First-principles data

A sheet of lead(II) selenide (+2.4% biaxial strain in its plane) was studied in HSEsol, where its ionization potential equals 5.2 eV.

Hf2Si2PI (#99) was studied in GGA-PBE, where its density equals 7.886 g/cm³, its mean distance to the nearest neighbour equals 2.685 Å, its lattice constant a equals 3.583 Å, its lattice constant c equals 9.368 Å and its mean distance from the I site to its 5 nearest neighbours equals 3.099 Å.

Ge3C5 (#8) was studied in HSE06@PBE (remark: doubtful: the step to a band edge, which was taken from another method's bands, may not hold here), where its calculated band gap equals 0.9 eV.

ordered Sc0.8In0.2N (#12) (+1% uniaxial strain along [100]) was studied in GGA-PBEsol, where its energy relative to the unstrained cell equals 1.233 meV/atom and its uniaxial stress, positive in tension equals 3.610 GPa.

Within PET-MAD-S 1.6 (machine-learned potential), WTiSiGe (#25) is found to have an energy of formation of -0.2 eV per atom.

Within HSE06@PBE, ZrSiC2 (#160) is found to have a calculated band gap of 1.8 eV.

A sheet of lead monoxide (+3% biaxial strain in its plane) was studied in GGA-PBEsol, where its electron affinity equals 2.3 eV.

Within GFN1-xTB (tight binding), CoNi3Si8 (#123) (-1% biaxial strain in the (001) plane) is found to have a volume of 15 Å³ per atom.

GaBAsSb (R3m) was studied in PET-MAD-S 1.6 (machine-learned potential) (remark: doubtful: it relaxed to a cell whose proportions differ from the given one's by over 8%), where its lowest optical phonon at the zone centre (negative if imaginary) equals 26.64 cm⁻¹.

La2TiFeO6 (#123) was studied in revPBE, where its density of states within about 0.2 eV of the Fermi level equals 0.306 states/eV per atom, its spin polarisation near the Fermi level equals -44.86 % and its largest spin moment on one atom equals 3.079 μB.

LuRu3B2 (#191) (+1.5% biaxial strain in the (0001) plane) was studied in GGA-PBEsol, where its calculated band gap equals 0.0 eV. Measurements on unstrained LuRu3B2 (P6/mmm) find a band gap of 0 eV (a metal, no gap).

Within HSE06@PBE, ordered GaAs0.5P0.5 (#156) is found to have a calculated band gap of 1.7 eV. In experiments on GaAs0.5P0.5 (alloy, F-43m), the band gap is 2.0 eV (300 K).